Q: What does DFT-r2SCAN give for RuAl (Pm)?
A: The mean atomic volume is 13.7 A^3/atom.
Measurements on RuAl (Pm-3m) find a volume of 13.39 Å³/atom (diffraction).

Q: What does PET-OMat-S (machine-learned potential) give for Ba4Tl3InSb4 (Cm)?
A: The mean atomic volume is 39.9 A^3/atom.

Task: estimate the SevenNet-0 (machine-learned potential) result for EuGe2-type BaSi2 (-0.75% equibiaxial strain in (10-10)).
Answer: mean atomic volume 25.6 A^3/atom
Measurements on unstrained BaSi2 (P-3m1) find a volume of 25.20 Å³/atom (diffraction).

Task: estimate the DFT-PBEsol result for LiPtH (P4/mmm).
Answer: mean atomic volume 10.0 A^3/atom

Q: What does DFT-r2SCAN give for Ag2Ru5 (I4/mmm)?
A: The mean atomic volume is 14.6 A^3/atom.

Task: estimate the DFT-r2SCAN result for FeVO4 (F222).
Answer: mean atomic volume 10.9 A^3/atom
In experiments on FeVO4 (Cmcm), the volume is 11.86 Å³/atom (diffraction).

Q: What does optB86b-vdW give for 1T-MnSe2?
A: The mean atomic volume is 19.9 A^3/atom.
In the lab, MnSe2 (Pa-3) shows a volume of 22.02 Å³/atom (diffraction).

Q: What does MACE-MPA-0 (machine-learned potential) give for KCd2InSe4 (I-42m)?
A: The mean atomic volume is 32.7 A^3/atom.

Q: What does DFT-r2SCAN give for Zn2SSe (I-42d) (+1% equibiaxial strain in (110))?
A: The mean atomic volume is 21.4 A^3/atom.

Task: estimate the DFT-PBEsol result for In2Ga4PAs5 (P3m1).
Answer: mean atomic volume 24.0 A^3/atom

Q: What does PET-OMat-S (machine-learned potential) give for MgGeP2 (P-4m2)?
A: The mean atomic volume is 22.5 A^3/atom.

Task: estimate the DFT (LDA) result for Ga4NP2Bi (R3m).
Answer: mean atomic volume 19.8 A^3/atom

Q: What does DFT-r2SCAN give for Sr2FeO2Cl2 (I4/mmm)?
A: The mean atomic volume is 17.9 A^3/atom.

Task: estimate the DFT-PBEsol result for Sr4SSe3 (Pmmm).
Answer: mean atomic volume 29.0 A^3/atom

Q: What does DFT-HSE06 give for C2GeSi5 (P3m1)?
A: The mean atomic volume is 14.9 A^3/atom.

Task: estimate the r2SCAN+SOC result for AlB3PNAs2 (Cm).
Answer: mean atomic volume 12.8 A^3/atom